Simulation summary

cubic zirconium oxysulfide by PBE -> Hill-averaged Poisson ratio 0.324, longitudinal wave velocity of the polycrystalline aggregate 6.417 km/s, polycrystalline shear wave velocity 3.276 km/s, θ_D^el 435.6 K
tetragonal CaHBr (calcium hydride bromide) in P4/nmm, +2% (001) biaxial strain by r²SCAN+D3(BJ) -> strain energy 3.077 meV/atom, direction-averaged in-plane stress σ_ip (positive for tension) 1.215 GPa
hexagonal SnMoS4 in P-6m2 by PET-OMat-S+D3(BJ) (machine-learned potential) -> heat of formation -0.53 eV atom⁻¹
GaSBr in Pmmn, -3.6% uniaxial strain along [010], other dimensions held by GW (G0W0 from PBE) -> computed energy band gap 2.20 eV
hexagonal Ba2CuSe3 in P-6, at p = 1.5 GPa by r²SCAN -> volume 37.4 Å^3/atom
Sc2O3 in P-3m1 by LDA+U -> volume 10.5 Å^3/atom [experimental value: Sc2O3 (Ia-3): volume 11.96 Å³/atom (diffraction)]
tetragonal RuNiAl2 in P4/mmm, at p = 6 GPa by PBE -> a-axis length 2.970 Å, c lattice constant 5.672 Å, density 7.093 g/cm³, avg. NN distance r_NN 2.532 Å
tetragonal CuSn2ZnO4 in P4/nmm by LDA (remark: doubtful: it includes the strain energy of another functional's geometry) -> heat of formation -1.29 eV atom⁻¹
tetragonal VFe2Sn in I4/mmm, +0.5% (100) biaxial strain by SevenNet-l3i5 (machine-learned potential) (remark: doubtful) -> strain energy 0.216 meV/atom, direction-averaged in-plane stress σ_ip (positive for tension) 0.520 GPa
ferroelectric lithium niobate in R3c, -3% [1-100] uniaxial strain, lateral dimensions fixed by PBEsol -> lowest zone-center optical phonon frequency (negative if imaginary) 154.4 cm^-1, mean clamped-ion dielectric constant 5.497, directionally averaged long-wavelength refractive index 2.345 [experimental value: unstrained LiNbO3 (R3c): electronic permittivity 4.5 (single crystal, at 1060 nm, square of refractive index at 1.06 um), refractive index 2.2 (at 1060 nm, 298 K)]
cubic Ag2Cu3Se4 in P-43m, +1.6% (001) biaxial strain by PBEsol (remark: doubtful) -> density of electronic states g(E) within roughly 0.2 eV on either side of the Fermi level 0.731 states/eV per atom
AlB3N4 in P3m1, +2% biaxial strain in the (11-20) plane by r²SCAN+D4 -> direction-averaged hole mass m_h (harmonic mean) 0.913 m0